formula & symmetry & case & experimental value & functional & result \\
\hline
B-ditantalum pentoxide & C2/c & -1.5% (001) biaxial strain & unstrained Ta2O5 (Amm2): band gap = 4.0 eV (powder, diffuse reflectance) & HISS & calculated lowest direct band-gap energy E_dir 5.860 eV \\
CaMg2AsP & P-3m1 & m/n superlattice, m = 2, n = 2 & - & PBEsol & incompressibility 57 GPa \\